tetragonal K$_2$MgGeSe$_4$ [#121] was studied in GW (G0W0@r2SCAN), where its computed band gap equals 3.67 eV. Within r2SCAN+rVV10, plumboselite (Pb$_3$O$_2$(SeO$_3$)) [#36] is found to have a computed band gap of 3.00 eV. rhombohedral PbB$_2$O$_4$ [#148] was studied in DFT-HSE06, where its computed band gap equals 4.74 eV. triclinic cesium zirconium oxide Cs$_2$Zr$_3$O$_7$ [#2] was studied in DFT-HSE06, where its computed band gap equals 5.64 eV. Within DD-r2SCANH with spin-orbit coupling, tetragonal LaVO$_4$ is found to have a computed band gap of 5.67 eV. Measurements on LaVO4 (P21/c) find an optical gap of 3.4 eV (roughly, from a Tauc plot that assumes an indirect gap, at room temperature, by diffuse reflectance, on a polycrystal). NaCuTe [Pnma] was studied in DFT-HSE06, where its computed band gap equals 1.55 eV. monoclinic lithium silver fluoride LiAgF$_4$ [#12] was studied in DFT-HSE06, where its computed band gap equals 2.91 eV. tetragonal strontium palladium hydride SrPd$_2$H$_3$ [#139] was studied in DFT-PBEsol, where its computed band gap equals 0.00 eV.